Calculated properties

We ran r2SCAN meta-GGA on monoclinic AlHfTaN4 (P2_1/c, no. 14) and found that its volume is 10.4 Å³ per atom.
When a Ge_As center in tetragonal MgCdSn2As4 (I-4, no. 82) is calculated with r²SCAN+rVV10, against HSE06's band edges, the min(E_T − E_V, E_C − E_T) for the deepest defect level is 0.26 eV, the acceptor energy level E_A measured from the top of the valence band is 0.26 eV, the classical capture barrier height in the configuration coordinate diagram is 0.45 eV and the photon energy at the acceptor emission maximum is 0.46 eV.
We ran r2SCAN meta-GGA on tetragonal Co2RhPt2 (I4/mmm, no. 139) and found that its E_f is -0.07 eV per atom.
We ran r2SCAN meta-GGA on orthorhombic MgZn2O3 (Cmc2_1, no. 36) and found that its volume is 11.8 Å³ per atom.
When monoclinic AsPSe3 (P2_1/c, no. 14) is calculated with r²SCAN+D4, the incompressibility is 17 GPa.
When tetragonal W4ReSi10 (I4/mmm, no. 139) is calculated with r2SCAN meta-GGA, the net magnetization is 0.00 Bohr magnetons per atom.
We ran r2SCAN meta-GGA on triclinic Cs3CuU4V4O24 (P1, no. 1) and found that its G-modulus is 20 GPa and its E-modulus is 52 GPa.
When triclinic lanthanum dimolybdate (P-1, no. 2) is calculated with r²SCAN+U, the density is 5.82 g/cm^3 and the formation energy with respect to competing phases is -3 meV atom⁻¹.
When tetragonal KNaAgSbS4 (I-4, no. 82) is calculated with r²SCAN+rVV10, the volume is 25.6 Å³ per atom.
When LiBaMgGaSiN4 (I-4) is calculated with r²SCAN+U, at the ground state's structure, the estimated E_C − E_5d(Ce³⁺) is -0.09 eV.
We ran r2SCAN meta-GGA on monoclinic manganese mononitride (Cm, no. 8) and found that its theoretical band gap is 0.00 eV.
We ran DFT (PBEsol) on the (0 1 0) surface of orthorhombic ThTaN3 (Pmn2_1, no. 31) and found that its surface energy σ is 1.48 J/m².
When cubic magnesium monoxide (Fm-3m, no. 225) is calculated with QSGW with the vertex, the quasiparticle band gap from QSGW including vertex corrections is 8.73 eV and the E_g^dir (QSGW + vertex) is 8.73 eV. In experiments on it, the band gap is 7.8 eV (rock-salt, approximate) and the band gap is 8.0 eV (probably optical gap).
When oxygen dissolved at low concentration in trigonal Hf2NbC3 (P-3m1, no. 164) is calculated with r2SCAN meta-GGA, the E_sol(O_C) is -4.27 eV, the heat of solution of oxygen on the carbon sublattice at the solubility limit is 0.45 eV and the O_C defect relaxation volume ΔV_rel is -1.0 Å³.
We ran a fit to the RPA's screening (on r²SCAN's bands) on orthorhombic hafnium zirconate (P2_12_12_1, no. 19) and found that its inverse screening length μ is 1.46 Å⁻¹.
When gamma-brass Ir2Zn11 is calculated with revTPSS, the net magnetization is 0.00 Bohr magnetons per atom.
When tetragonal CaSnTe2 (I4_1/amd, no. 141) is calculated with r²SCAN+rVV10, the volume is 32.2 Å³ per atom.
We ran r2SCAN meta-GGA on tetragonal CaNiGe (P4/nmm, no. 129) and found that its incompressibility is 67 GPa.
We ran r2SCAN meta-GGA on Ac2MgHfS6 (P21/c) and found that its optical dielectric constant calculated with r2SCAN is 6.36.
When Li4Lu5Zr10N20 (C2/m) is calculated with DFT (PBEsol), the E_f is -1.60 eV per atom.
When triclinic Mo5ReAsTe7 (P1, no. 1) is calculated with r2SCAN meta-GGA, the theoretical band gap is 0.00 eV.
We ran r²SCAN+rVV10 on orthorhombic CrV2Te3 (Cmcm, no. 63) and found that its E_f is -0.51 eV per atom.
We ran r2SCAN meta-GGA on monoclinic Li2MgSiTe3Se (Pc, no. 7) and found that its G-modulus is 12 GPa and its E-modulus is 32 GPa.
When the (1 1 1) surface of cubic LiPt2Al (Fm-3m, no. 225) is calculated with r²SCAN+rVV10, the electron work function is 3.50 eV.
When rhombohedral MgZn3O4 (R3m, no. 160) is calculated with r²SCAN+rVV10, the net magnetization is 0.00 Bohr magnetons per atom.
We ran r2SCAN meta-GGA on rhombohedral SrCu4As2 (R-3m, no. 166) (slab: large) (remark: −0.95 eV and −0.51 eV on other faces) and found that its r²SCAN ΔE_ads(H) is -0.35 eV.
When triclinic Sn7Ge15IrO44(AsO4) (P1, no. 1) is calculated with r²SCANh, the theoretical band gap is 1.96 eV.
When monoclinic Ni2TiSi2O8 (Pc, no. 7) is calculated with r²SCAN+U, the density is 4.16 g/cm^3 and the formation energy with respect to competing phases is 64 meV atom⁻¹.
We ran r2SCAN meta-GGA on monoclinic CsSbSe2 (C2/m, no. 12) (non-spin-polarized) and found that its volume is 39.9 Å³ per atom. Experiment gives CsSbSe2 (P21/c) a volume of 35.65 Å³/atom (diffraction).
When orthorhombic TaV2C (Cmcm, no. 63) is calculated with r2SCAN meta-GGA, the volume is 11.8 Å³ per atom.
We ran r2SCAN meta-GGA on orthorhombic In2Nb3Mo3O12 (Pmm2, no. 25) and found that its volume is 14.9 Å³ per atom.
We ran r²SCAN+rVV10 on γ-magnesium silver antimonide and found that its E_f is -0.25 eV per atom.